{"compound": "ScNbGe2", "space_group": "Amm2, orthorhombic", "method": "PET-OMat-S (machine-learned potential)", "remark": "without LO-TO splitting", "highest optical phonon frequency at Γ [cm-1]": 274}
{"compound": "GeWTe8", "space_group": "P422, tetragonal", "method": "PET-MAD-S 1.6 (machine-learned potential)", "remark": "without LO-TO splitting", "highest optical phonon frequency at Γ [cm-1]": 175}
{"compound": "CdBe3S3Se", "space_group": "P3m1, trigonal", "method": "PET-MAD-S 1.6+D3(BJ) (machine-learned potential)", "remark": "without LO-TO splitting", "highest optical phonon frequency at Γ [cm-1]": 655}
{"compound": "FeB-type TiSi", "system": "+3% axial strain along [010] at fixed cross-section", "method": "r2SCAN", "remark": "without LO-TO splitting", "highest optical phonon frequency at Γ [cm-1]": 431}
{"compound": "K4P3I3", "space_group": "Cm, monoclinic", "method": "PET-OMAD-S (machine-learned potential)", "remark": "without LO-TO splitting", "highest optical phonon frequency at Γ [cm-1]": 811}
{"compound": "Cs2FI", "space_group": "R-3m, rhombohedral", "method": "PBE", "remark": "without LO-TO splitting", "highest optical phonon frequency at Γ [cm-1]": 128}
{"compound": "SnGe2N4", "space_group": "R3m", "method": "PET-OMAD-S (machine-learned potential)", "remark": "without LO-TO splitting", "highest optical phonon frequency at Γ [cm-1]": 840}
{"compound": "CuAu-ordered Ga2PAs", "method": "r2SCAN", "remark": "without LO-TO splitting", "highest optical phonon frequency at Γ [cm-1]": 351}
{"compound": "LaScN2", "space_group": "P4/mmm, tetragonal", "system": "keeping the LaLuN2 lattice", "method": "AM05", "remark": "doubtful: differences from other cells or methods may come from unequal k-meshes, smearings or other settings; without LO-TO splitting", "highest optical phonon frequency at Γ [cm-1]": 458}
{"compound": "PdNiGe", "space_group": "P3m1, trigonal", "method": "PET-OMat-S (machine-learned potential)", "remark": "without LO-TO splitting", "highest optical phonon frequency at Γ [cm-1]": 254}
{"compound": "Sn2SSe", "space_group": "Pmn2_1, orthorhombic", "method": "LDA", "remark": "without LO-TO splitting", "highest optical phonon frequency at Γ [cm-1]": 246}
{"compound": "ScGaAl2O6", "space_group": "P-3m1, trigonal", "method": "PBE", "remark": "without LO-TO splitting", "highest optical phonon frequency at Γ [cm-1]": 731}
{"compound": "Lu2Ru3Fe3Si4", "space_group": "P2/m, monoclinic", "method": "PET-OMat-S (machine-learned potential)", "remark": "without LO-TO splitting", "highest optical phonon frequency at Γ [cm-1]": 463}
{"compound": "Na6CdBr8", "space_group": "Fm-3m, cubic", "method": "PBE+D3", "remark": "without LO-TO splitting", "highest optical phonon frequency at Γ [cm-1]": 234}
{"compound": "Co2AgCu2", "space_group": "R-3m, rhombohedral", "method": "MACE-MPA-0 (machine-learned potential)", "remark": "without LO-TO splitting", "highest optical phonon frequency at Γ [cm-1]": 228}
{"compound": "PtS2", "space_group": "P-3m1", "system": "-1% biaxial strain in the (0001) plane", "method": "PBE+D3(BJ)", "remark": "without LO-TO splitting", "highest optical phonon frequency at Γ [cm-1]": 336, "measured": "PtS2 (P-3m1): highest zone-centre phonon 343 cm⁻¹ (film, Raman)"}
{"compound": "TlIn2P3", "space_group": "P3m1, trigonal", "method": "PBEsol", "remark": "without LO-TO splitting", "highest optical phonon frequency at Γ [cm-1]": 321}
{"compound": "Heusler TiFe2Sn", "space_group": "Fm-3m", "system": "-1% biaxial strain in the (001) plane", "method": "PET-OMAD-S (machine-learned potential)", "remark": "without LO-TO splitting", "highest optical phonon frequency at Γ [cm-1]": 274}
{"compound": "Y3In2Ga3", "space_group": "P-6m2, hexagonal", "method": "PET-OMat-S (machine-learned potential)", "remark": "without LO-TO splitting", "highest optical phonon frequency at Γ [cm-1]": 186}
{"compound": "AgBiAsI", "space_group": "R3m, rhombohedral", "method": "LDA", "remark": "without LO-TO splitting", "highest optical phonon frequency at Γ [cm-1]": 181}
{"compound": "VAlB4", "space_group": "Pmmm, orthorhombic", "method": "MACE-MPA-0 (machine-learned potential)", "remark": "without LO-TO splitting", "highest optical phonon frequency at Γ [cm-1]": 862}
{"compound": "rutile SnO2", "space_group": "P42/mnm", "method": "PBEsol", "remark": "without LO-TO splitting", "highest optical phonon frequency at Γ [cm-1]": 733, "measured": "highest zone-centre phonon 781 cm⁻¹ (Raman)"}
{"compound": "InBPSb", "space_group": "R3m, rhombohedral", "system": "at p = 1.5 GPa", "method": "PBE+D3(BJ)", "remark": "without LO-TO splitting", "highest optical phonon frequency at Γ [cm-1]": 696}
{"compound": "Mg2Zn2SSe3", "space_group": "P3m1, trigonal", "system": "under biaxial strain of +1% in the (0001) plane, other dimensions fixed", "method": "PBEsol", "remark": "without LO-TO splitting", "highest optical phonon frequency at Γ [cm-1]": 331}